Calculated properties

At the PBEsol level, a (110)-oriented Au₅Sn₄ surface in I4/m (14.4 Å film) shows a workfunction of 4.4 eV.
At the r²SCAN level, Bi substituting for Al in wurtzite AlN (1 in 36) shows a lattice parameter a of 3.125 Å, a cell length c of 5.024 Å, a doped-site bond distance d_avg, averaged over the 4 nearest neighbours of 2.272 Å and a volume change per atom of 2.076 %.
At the SevenNet-0 (machine-learned potential) level, Al₃La₂Zn₂ in Cmcm shows a G_VRH of 18.04 GPa, a modulus of elasticity (Hill average) of 49.13 GPa and a Poisson's ratio νH in the Hill approximation of 0.362.
At the PET-MAD-S 1.6 (machine-learned potential) level, CaGe₂Pd in Cmcm shows a bulk modulus B0 of 75 GPa.
At the PET-MAD-S 1.6 (machine-learned potential) level, AsLi₂S₄Tl in I4̄2m shows an average volume per atom of 23 Å^3/atom.
According to PBEsol, the point defect V(Se) (q = 0) (3-fold site) in Chevrel-phase EuMo₆Se₈ (30-atom cell) has a DOS near EF (about ±0.4 eV) of 0.869 states/eV per atom, a spin polarisation of the electronic states near the Fermi level of 45.82 %, a total spin moment per cell of 13.23 Bohr magnetons and a maximum spin magnetic moment on a single atom of 6.747 Bohr magnetons.
At the TM level, the point defect Pt(Co) (next to 4 Co, 4 Ru and 4 Ta) in Co₃Ru₃Ta₂ in P4mm (1 in 12) (remark: doubtful: it includes the strain energy of another functional's geometry) shows an energy of substitution of -1.0 eV.
According to PBEsol, the point defect V(Mg) (q = 0) in CFe₃Mg in Pm3̄m (35-atom cell) has a mean radial displacement of the defect's first coordination shell (positive outward) of -0.047 Å and a maximum host-atom displacement of 0.047 Å.
At the PBEsol level, Rh4Ni in Immm shows an average volume per atom of 13 Å^3/atom.
According to HSE06, a (0001)-oriented PtRh₃ surface in P6₃/mmc (4.4 Å film) has a workfunction of 5.4 eV.
At the vdW-DF level, GeTe in Fmmm (remark: doubtful: it relaxed to a cell whose proportions differ from the given one's by over 8%) shows an average volume per atom of 34 Å^3/atom. As measured, GeTe (Fm-3m) has a volume of 26.81 Å³/atom (diffraction).
At the HISS level, CrMnSi₂Y in I4̄m2 shows a DOS near EF (about ±0.4 eV) of 0.224 states/eV per atom, a spin polarisation of the electronic states near the Fermi level of 26.27 % and a maximum spin magnetic moment on a single atom of 4.064 Bohr magnetons.
According to r2SCAN-L, the point defect V(Pt) (q = 0) (6-fold site) in MnO₆Pt₃ in Cmmm (30-atom cell) (remark: not the ground state) has a total spin moment per cell of 11 Bohr magnetons and a maximum spin magnetic moment on a single atom of 3.945 Bohr magnetons.
At the DD-RSH-CAM level, the point defect Ni(Nb) in fergusonite NbO₄Y (1 in 4) (remark: doubtful) shows a theoretical largest gap near EF of 2.767 eV. In experiments on undoped NbO4Y (C2/c), the band gap is 4.1 eV.
At the PBEsol level, MoN₄Nb₂Zr in P3m1 shows a stiffness matrix element C33 of 587.7 GPa, a stiffness matrix element C44 of 132.2 GPa, a Poisson's ratio νH in the Hill approximation of 0.289, a longitudinal wave speed cL in a polycrystal of 7.961 km s⁻¹, a transverse elastic wave velocity in the polycrystal of 4.333 km s⁻¹ and a θD from elastic constants of 655.8 K.
According to PET-OMat-S (machine-learned potential), a (010)-oriented Ir₃LaMg₃Y₂ surface in Amm2 (18.8 Å film) has a surface energy σ of 1.1 J/m2.
According to PBEsol+DMFT, FeIn₄Ir₅ in P4/mmm has a max. long-lived d moment (PM state) of 2.639 Bohr magnetons and a maximum short-time (τ = 0) d-shell moment of 2.832 Bohr magnetons.
At the optB86b-vdW level, Ag₂AuMg₃ in P4/mmm shows a DOS near EF (about ±0.2 eV) of 0.295 states/eV per atom.
At the MGGAC level, the (001) surface of NbWB in Cmcm (4.7 Å film) shows a DOS near EF (about ±0.2 eV) of 0.388 states/eV per atom.
At the LDA level, the (100) surface of Ga5N2P3 in Imm2 (5.4 Å film) shows an ionization potential (IP) of 5.4 eV.
According to r²SCAN, the point defect Arᵢ (q = 0) in FeIO₆Rb in P312 (27-atom cell, from the pure elements) has a defect formation energy of 1.2 eV.
At the r²SCAN level, a (110)-oriented Mo₃Ta₂ surface in P4/mmm (4.5 Å film) shows a workfunction of 4.6 eV.
According to PBEsol, Rb4SbAsSn2H2 in Pm has an electron effective mass m* of 0.17 m_0.
According to r²SCAN, a (110)-oriented MoRhTaTi surface in F4̄3m (4.4 Å film) has an average nearest-neighbor distance of 2.563 Å, a geometric slab thickness excluding atomic radii of 2.082 Å and a shortest nearest-neighbor distance of 2.556 Å.
According to r²SCAN, a (110)-oriented fluorite O₂Pa surface (9.5 Å film) has a surface energy σ of 1.5 J/m2.
According to PBEsol, Pt₄Si₃Sr₂ in I4̄m2 has an average volume per atom of 19 Å^3/atom.
According to PBEsol+DMFT, WMoSSe3 in Pmm2 has a max. long-lived d moment (PM state) of 0.067 Bohr magnetons and a maximum short-time (τ = 0) d-shell moment of 1.750 Bohr magnetons.
According to PET-OMat-S (machine-learned potential), the point defect In(Al) (q = 0) in AlB₂InP₄ in Pmm2 (32-atom cell, from the pure elements) has a defect formation energy of 1.3 eV.
According to r²SCAN, a (101)-oriented La₂O₂Sb surface in I4/mmm (11.5 Å film) (remark: doubtful: the cells may differ in a second way, such as a distortion that only some of them made, so their differences needn't come from the stated change) has a DOS near EF (about ±0.2 eV) of 0.100 states/eV per atom.
At the LDA level, Y2CBr2 in R-3m shows a theoretical direct band gap of 0.820 eV.
According to r²SCAN, the (10-10) surface of Ta3V3Rh2 in R32 (4.0 Å film) has a surface energy σ of 2.9 J/m2.
At the HSE06 level, C₂ClCsN₂Ni in I4/mmm shows a maximum spin magnetic moment on a single atom of 1.620 Bohr magnetons.